Calculated properties

| compound | symmetry | system | method | volume [Å³ per atom] | experiment |
|---|---|---|---|---|---|
| manganese difluoride | P-31m, No. 162 | - | r2SCAN+U | 12.9 | MnF2 (P42/mnm): volume 13.11 Å³/atom (diffraction) |
| zirconyl oxalate | C2/c, No. 15 | - | r2SCAN+rVV10 | 13.9 | - |
| Mo3BN6 | Cmc2_1, No. 36 | ISPIN = 1 | DFT-r2SCAN | 10.4 | - |
| La3Si3Sb | P4/mmm, No. 123 | - | DFT-r2SCAN | 29.7 | - |
| manganese zinc phosphide MnZn2P2 | P-3m1, No. 164 | - | r2SCAN+rVV10 | 16.6 | - |
| Al4AuPt4Rh2Y | I4/mmm, No. 139 | - | DFT-r2SCAN | 15.2 | - |
| Cu2OF2 | C2/c, No. 15 | - | r2SCAN+U+rVV10 | 11.0 | - |
| cobalt iridium oxide Co2IrO4 | C222_1, No. 20 | - | r2SCAN+U | 11.0 | - |
| NbGaZnMgO6 | R3, No. 146 | - | DFT-PBEsol | 10.4 | - |
| Sc3In | Pm-3m | - | DFT-r2SCAN | 23.2 | Sc3In (P63/mmc): volume 23.13 Å³/atom (diffraction) |
| lanthanum scandium silicide LaSc3Si3 | R3c, No. 161 | - | DFT-r2SCAN | 21.9 | - |
| copper nickel oxide Cu2Ni2O5 | P2/m, No. 10 | - | r2SCAN+U | 9.5 | - |
| B20 cobalt monosilicide | - | - | revTPSS | 10.5 | - |
| ZnCoVTi2Si | P4/nmm, No. 129 | - | DFT-r2SCAN | 14.2 | - |
| aluminum titanium sulfide AlTiS3 | C2/m, No. 12 | - | r2SCAN+rVV10 | 18.1 | - |
| CuGaO3 | R3c | - | DFT-r2SCAN | 9.5 | - |
| indium tantalum oxide InTaO | P2_1/m, No. 11 | - | DFT-r2SCAN | 17.5 | - |
| Cu3SF | P-62c, No. 190 | - | r2SCAN+rVV10 | 14.1 | - |
| BaVAg6 | P4/nmm | - | DFT-r2SCAN | 21.7 | - |
| barium aluminum germanide BaAl2Ge | C2/m, No. 12 | ISPIN = 1 | DFT-r2SCAN | 25.6 | - |
| Th2COTe | I-4m2, No. 119 | - | DFT-r2SCAN | 22.5 | - |
| GaAg2BO4 | R-3m, No. 166 | - | DFT-r2SCAN | 12.7 | - |
| barium gallium molybdenum sulfide BaGa2MoS6 | P2_1, No. 4 | - | DFT-r2SCAN | 25.2 | - |
| CoRuO2(BO3) | P212121 | - | r2SCAN+U | 9.8 | - |